Simulation summary

We ran r2SCAN+D3(BJ) on GePb4C4Sn (space group I-4) and found that its energy of formation is 1.12 eV per atom.

We ran DFT-r2SCAN on the molybdenum cobalt silicide MoCoSi (space group Pnma) and found that its energy of formation is -0.41 eV per atom.

We ran DFT (LDA) on the sodium indium arsenide NaInAs (space group C2/m) (remark: doubtful: it includes the strain energy of another functional's geometry) and found that its energy of formation is -0.33 eV per atom.

We ran DFT (LDA) on Cs2SnF2Br4 (space group C2/m) (remark: doubtful: it includes the strain energy of another functional's geometry) and found that its energy of formation is -1.97 eV per atom.

When the Cu-Au-Sn compound CuAu2Sn4 (space group C2/m) is calculated with BEEF-vdW (remark: doubtful: it includes the strain energy of another functional's geometry), the energy of formation is -0.04 eV per atom.

We ran SCAN on AgGaKFrCl6 (space group F-43m) and found that its energy of formation is -1.55 eV per atom.

When the titanium cobalt iridium silicide TiCo2IrSi5 (space group P3m1) is calculated with MS-PBEl (remark: doubtful: it includes the strain energy of another functional's geometry), the energy of formation is -0.46 eV per atom.

When the Ru-Pt-Al compound Ru2PtAl3 (space group P4/mmm) is calculated with mBEEF, the energy of formation is -1.02 eV per atom.

We ran DFT-HSE06 on the Ni-Cu-Al compound Ni2CuAl (space group P4/mmm) (remark: doubtful: it includes the strain energy of another functional's geometry) and found that its energy of formation is -0.39 eV per atom. In the lab, Ni2CuAl (alloy, Pm-3m) shows a formation enthalpy of -155.6 kJ/mol (high-temperature direct reaction calorimetry).

When ZnCu2SiSe2Te2 (space group C2) is calculated with DFT (LDA), the energy of formation is -0.14 eV per atom.

When the magnesium lanthanum lutetium oxide Mg2La3LuO8 (space group Amm2) is calculated with MACE-MPA-0 (machine-learned potential), the energy of formation is -3.27 eV per atom.

When the strontium nickel hydride Sr2NiH4 (space group I4/mmm) is calculated with SCAN+rVV10, the energy of formation is -0.46 eV per atom.

We ran SevenNet-0+D3(BJ) (machine-learned potential) on PdCs2F3Br (space group Amm2) and found that its energy of formation is -1.95 eV per atom.

When C22H32Te4 (space group P-1) is calculated with r2SCAN+D3(BJ), the energy of formation is -0.04 eV per atom.

We ran r2SCAN+D3(BJ) on Ga2SeS (space group P-6m2) and found that its energy of formation is -0.74 eV per atom.

We ran rev-vdW-DF2 on the tin hafnium bromide Sn2HfBr8 (space group C2/m) and found that its energy of formation is -1.28 eV per atom.

When the mercury cadmium oxide Hg2CdO3 (space group Cmc2_1) is calculated with rMS-RPBEl, the energy of formation is -0.29 eV per atom.

We ran DFT-PBEsol on ZrGeW2Si2 (space group Amm2) and found that its energy of formation is -0.02 eV per atom.

When tungsten dioxide (space group I4_1/amd) is calculated with WC, the energy of formation is -1.86 eV per atom. Measurements on WO2 (P21/c) find a formation enthalpy of -589.5 kJ/mol (298.15 K).

We ran r2SCAN+D3(BJ) on BiSb3P4Se4 (space group P1) and found that its energy of formation is -0.02 eV per atom.

We ran DFT-r2SCAN on Cr2CuIO6 (space group R3) and found that its energy of formation is -1.24 eV per atom.

We ran SCAN on the titanium niobium nickel silicide TiNbNiSi3 (space group Amm2) (remark: doubtful: it includes the strain energy of another functional's geometry) and found that its energy of formation is -0.43 eV per atom.

When Pd3Cu2In2 (space group C2/m) is calculated with DFT-r2SCAN, the energy of formation is -0.35 eV per atom.

When InBNSb (space group P3m1) is calculated with vdW-DF3-opt1 (remark: doubtful: it includes the strain energy of another functional's geometry), the energy of formation is 0.31 eV per atom.